How well do first-principles methods describe C4H3O2N2I (P21)?

Volume: calculated: r²SCAN+rVV10 12.38 Å³/atom | lab: 12.92 Å³/atom (298 K, diffraction)